DFT results

Within PBEsol+SOC, Fe3Pt12Cu (P4/mmm) (remark: not the ground state) is found to have a net spin moment of 0.77 μ_B/atom.

Hf3PbO (Cmcm) was studied in SevenNet-0 (machine-learned potential), where its isotropic shear modulus μ (Hill approximation) equals 40.67 GPa, its Young's modulus (Voigt–Reuss–Hill average) equals 111.0 GPa, its Poisson's ratio (Voigt–Reuss–Hill average) equals 0.365, its longitudinal sound speed in the polycrystalline material equals 3.727 km s⁻¹, its aggregate shear-wave velocity VS equals 1.719 km s⁻¹ and its θD^el equals 218.8 K.

ZrNbN (P4/nmm) was studied in HSE06 hybrid DFT, where its calculated energy gap equals 0.00 eV.

Within HSE06 hybrid DFT, pyrite-type SiN2 (uniaxially strained by -2.4% along [001]) is found to have a calculated energy gap of 6.97 eV.

Within GGA-PBEsol, Y4AsP2Sb (Imma) (Imma ordering, 46% unlike pairs) is found to have a ΔE relative to the Cmmm configuration of -23.80 meV per atom.

Within HISS, GdCoGe3 (I4mm) is found to have a calculated energy gap of 0.00 eV.

Within LDA+U, YCo2Ge2 (I4/mmm) is found to have a calculated energy gap of 0.00 eV.

Within r2SCAN meta-GGA, Pd4Al (I4/m) (on the lattice of Ni4Al) is found to have a near-Fermi-level density of states (DOS, window half-width ≈ 0.2 eV) of 0.403 states/eV per atom.

Within PET-MAD-S 1.6 (machine-learned potential), potassium hexafluoroiodate (R-3m) (remark: without LO-TO splitting) is found to have a highest Γ-point phonon frequency of 586 1/cm.

CaInAlSe4 (I-4) was studied in GGA-PBEsol (remark: doubtful: it relaxed to a cell whose proportions differ from the given one's by over 8%), where its volume per atom equals 27.5 A^3/atom.

Within BEEF-vdW, Ga3Al3N4P2 (P3m1) is found to have a calculated energy gap of 0.00 eV.

Ti2Ir3Ni2Al3 (P4mm) was studied in PET-OMat-S (machine-learned potential), where its second-order elastic constant C44 equals 88.05 GPa, its Poisson's ratio (Voigt–Reuss–Hill average) equals 0.316, its longitudinal sound speed in the polycrystalline material equals 5.353 km s⁻¹, its aggregate shear-wave velocity VS equals 2.777 km s⁻¹ and its θD^el equals 387.3 K.

Within PBEsol+U+SOC, TbPtAs (F-43m) is found to have a near-Fermi-level density of states (DOS, window half-width ≈ 0.2 eV) of 0.024 states/eV per atom, a maximum atom-resolved spin moment of 5.874 μ_B and a largest magnitude of the atomic orbital moment μL of 1.399 μ_B.

Within DFT-LDA, Sr2UCu2S5 (C2/m) (+3% axial strain along [001] at fixed cross-section) is found to have a maximum atom-resolved spin moment of 1.734 μ_B.

Within GGA-PBEsol, zinc-blende magnesium telluride ((110) in-plane biaxial strain of -0.5%) is found to have a calculated energy gap of 2.34 eV. Experimentally, unstrained MgTe (F-43m) has a band gap of 3.5 eV (quoted in the Experimental column of Table 1).

TaZr4W5 (P4/mmm) was studied in r2SCAN meta-GGA, where its enthalpy of formation equals 0.23 eV/atom.

Co2Ga2Se5 (P-3m1) (at 4.5 GPa) was studied in HISS, where its maximum atom-resolved spin moment equals 1.409 μ_B.

Within DFT-LDA, PdNO2F6 (Cmmm) is found to have a near-Fermi-level density of states (DOS, window half-width ≈ 0.2 eV) of 0.780 states/eV per atom, a spin polarization near the Fermi level of -22.59 % and a maximum atom-resolved spin moment of 0.191 μ_B.

Within r²SCAN+D3(BJ)+SOC, TaW3S4Se4 (Imm2) is found to have a near-Fermi-level density of states (DOS, window half-width ≈ 0.4 eV) of 0.262 states/eV per atom.

TaWCSi (R3m) was studied in HSE06 hybrid DFT, where its near-Fermi-level density of states (DOS, window half-width ≈ 0.2 eV) equals 0.591 states/eV per atom and its avg. Fermi velocity vF equals 5.099 10⁵ m/s.

Within PET-OMat-S (machine-learned potential), Zn3InAlS6 (R3) is found to have a lowest zone-center optical phonon frequency (negative if imaginary) of 65.40 1/cm.

Within HSE06+D3(BJ), C10H8Cl2CuI2N2 (P-1) (uniaxially strained by +1% along [100]) (remark: doubtful) is found to have a harmonic mean of the directional hole effective masses of 1.576 m_e.

FrAg2CuTe2 (C2/m) was studied in r2SCAN meta-GGA (remark: doubtful: it relaxed to a cell whose proportions differ from the given one's by over 8%), where its aggregate shear-wave velocity VS equals 1.065 km s⁻¹ and its θD^el equals 104.5 K.

RuCoAg2Al6 (P3m1) ((10-10) in-plane biaxial strain of -2.4%) was studied in HSE06 hybrid DFT, where its near-Fermi-level density of states (DOS, window half-width ≈ 0.2 eV) equals 0.275 states/eV per atom, its strain-induced change in total energy equals 14.52 meV per atom and its average in-plane normal stress (+ tensile, − compressive) equals -6.194 GPa.